{"formula": "Mg2AuGa", "sg": "Fm-3m", "case": "neutral Mg vacancy, Mg-rich", "xc": "DFT (r2SCAN)", "formation energy E_f [eV]": 0.16}
{"formula": "Au3F8", "sg": "P21/c", "xc": "r2SCAN+D4", "average volume per atom [Å³/atom]": 14.4, "experiment": "volume = 14.71 Å³/atom (diffraction)"}
{"formula": "Ta4CN (111)", "sg": "C2/m", "xc": "the study of adsorption in HSE06 (starting from r2SCAN's structures)", "H adsorption energy (HSE06) [eV]": -1.13, "N adsorption energy (HSE06) [eV]": -2.49, "ΔΔE_ads(H − N) from HSE06 hybrid DFT [eV]": 1.36}
{"formula": "Y2Si4CN6", "sg": "P2_1/c", "xc": "hybrid DFT (HSE06)", "calculated min. direct gap [eV]": 4.38, "calculated SOC-corrected band gap [eV]": 4.35}
{"formula": "BaSb2O6", "sg": "P-31m", "case": "gap: HSE06, wavelength: 589, thickness: 500", "xc": "r2SCAN with independent particles and HSE06's gap", "variation of the optical absorption onset with polarisation [eV]": 0.06, "linear absorption coefficient at a wavelength of 589 nm [per μm]": 0.00, "theoretical maximum solar cell efficiency for a film 500 nm thick [%]": 0.0, "independent-particle electronic dielectric constant": 3.16, "Abbe value": 46.2}
{"formula": "HgTeI", "sg": "C2/m", "xc": "r2SCAN+rVV10", "magnetic moment [μB per atom]": 0.00}
{"formula": "Ag4TeS5", "sg": "Cm", "xc": "r2SCAN+rVV10", "crystallographic density D_x [g cm⁻³]": 5.01, "ΔE vs. competing phases [meV atom⁻¹]": 133, "atomization energy per atom [eV atom⁻¹]": 3.00}
{"formula": "Pb2MgO3", "sg": "Pnma", "xc": "DFT (r2SCAN)", "G [GPa]": 19, "modulus of elasticity [GPa]": 47}
{"formula": "WN2 (100)", "sg": "Fd-3m", "xc": "DFT (r2SCAN)", "ionization energy [eV]": 6.18}
{"formula": "Zr3PtC (011)", "sg": "Cmcm", "xc": "the study of adsorption in HSE06 (starting from r2SCAN's structures)", "E_ads of CO (HSE06) [eV]": -2.87}
{"formula": "Zr2N (111)", "sg": "P4_2/mnm", "xc": "DFT (r2SCAN)", "surface energy σ [J m⁻²]": 2.04}
{"formula": "Lu4Al2O9", "sg": "P2_1/c", "xc": "r2SCAN+U ΔSCF, scaled to measurement", "estimated E_abs (Ce³⁺, lowest 4f→5d) [eV]": 3.11}
{"formula": "Ni4B3 (11-2)", "sg": "C2/c", "case": "no spin", "xc": "DFT (r2SCAN)", "surface energy σ [J m⁻²]": 2.11}
{"formula": "MoRu3", "sg": "P-6m2", "case": "interstitial neon atom", "xc": "DFT (r2SCAN)", "binding energy of a single interstitial Ne atom [eV]": -8.41, "lattice volume expansion due to a single neon interstitial [Å^3]": 16.4, "net cell magnetic moment change ΔM for one added Ne atom [μB]": 0.00}
{"formula": "Zn8TiSn15O40", "sg": "Cm", "xc": "r2SCANh", "calculated E_gap [eV]": 2.81}
{"formula": "TiIrSi", "sg": "Pnma", "case": "dilute Ta solute", "xc": "DFT (r2SCAN)", "enthalpy of solution of Ta [eV]": -1.14, "enthalpy of dissolution per Ta atom at saturation [eV]": 0.04, "Ta-induced volume change per dopant atom [Å^3]": 0.7}
{"formula": "Ir2AsO6", "sg": "C2/m", "xc": "DFT (PBEsol)", "G [GPa]": 87, "modulus of elasticity [GPa]": 216}
{"formula": "TaRuSi", "sg": "Ima2", "case": "neutral tantalum vacancy defect", "xc": "DFT (r2SCAN)", "ΔM_tot per vacancy [μB]": 0.00}
{"formula": "HfHS", "sg": "R-3m", "xc": "r2SCAN+rVV10", "average volume per atom [Å³/atom]": 15.1}
{"formula": "UMgPd6", "sg": "P4/mmm", "xc": "DFT (r2SCAN)", "site magnetic moment (max.) [μB]": 1.69, "net magnetization [T]": 0.00, "magnitude of the spin polarisation of the Fermi-level density of states [%]": 0.00, "energy advantage of parallel spin alignment over the best alternative arrangement [meV per magnetic atom]": -11}
{"formula": "MgGeO3 ilmenite", "xc": "PBE0", "calculated min. direct gap [eV]": 6.88, "crystallographic density D_x [g cm⁻³]": 4.98, "ΔE vs. competing phases [meV atom⁻¹]": 15, "experiment": "density = 4.97 g/cm³ (ilmenite); MgGeO3 (Pbca): optical gap = 5.68 eV (polycrystal, 295 K, diffuse reflectance)"}
{"formula": "PtO2", "sg": "P6_3mc", "xc": "HSE06+D3", "calculated min. direct gap [eV]": 3.78, "calculated SOC-corrected band gap [eV]": 3.22, "crystallographic density D_x [g cm⁻³]": 10.98, "ΔE vs. competing phases [meV atom⁻¹]": 86, "experiment": "PtO2 (P-3m1): band gap = 1.8 eV (nanostructure, quoted from Jin et al.), density = 10.2 g/cm³"}
{"formula": "SrGe2O5", "sg": "Cmce", "xc": "DFT (r2SCAN)", "crystallographic density D_x [g cm⁻³]": 5.68, "ΔE vs. competing phases [meV atom⁻¹]": 19, "atomization energy per atom [eV atom⁻¹]": 5.21}
{"formula": "Lu3Pt4", "sg": "R-3", "case": "(4-3-11) surface", "xc": "r2SCAN+rVV10", "surface energy σ [J m⁻²]": 1.68}
{"formula": "CsPrHgSe3", "sg": "Cmcm", "xc": "DD-r2SCANH", "remark": "4f levels left out", "calculated E_gap [eV]": 2.72}
{"formula": "AgMg2GaS4 (110)", "sg": "Pmn2_1", "case": "slab: large", "xc": "the study of adsorption in HSE06+D4 (starting from r2SCAN's structures)", "CO adsorption energy (HSE06+D4) [eV]": -0.62}
{"formula": "Mn2FeB2", "sg": "P4/mbm", "xc": "DFT (r2SCAN)", "site magnetic moment (max.) [μB]": 2.38, "net magnetization [T]": 1.71, "magnitude of the spin polarisation of the Fermi-level density of states [%]": 42, "energy advantage of parallel spin alignment over the best alternative arrangement [meV per magnetic atom]": 48}
{"formula": "RuB2", "sg": "Pmmn", "xc": "DFT (r2SCAN)", "G [GPa]": 181, "modulus of elasticity [GPa]": 451, "experiment": "Young's modulus = 366 GPa (polycrystal, nanoindentation)"}
{"formula": "Sr2MnSbO6", "sg": "I4/m", "xc": "r2SCAN+U", "site magnetic moment (max.) [μB]": 3.34, "net magnetization [T]": 0.37, "energy advantage of parallel spin alignment over the best alternative arrangement [meV per magnetic atom]": 8}
{"formula": "Mn31WN32", "sg": "I4/mmm", "xc": "DFT (r2SCAN)", "magnetic moment [μB per atom]": 0.06}
{"formula": "LiLaNi", "sg": "Cmcm", "xc": "DFT (r2SCAN)", "crystallographic density D_x [g cm⁻³]": 4.93, "ΔE vs. competing phases [meV atom⁻¹]": 18, "atomization energy per atom [eV atom⁻¹]": 3.55, "density of states at the Fermi level [per eV per atom]": 0.80}
{"formula": "Hf6C2N3", "sg": "P-31m", "case": "dilute Ti solute", "xc": "DFT (r2SCAN)", "enthalpy of solution of Ti [eV]": 0.22, "enthalpy of dissolution per Ti atom at saturation [eV]": 0.51, "Ti-induced volume change per dopant atom [Å^3]": -3.8}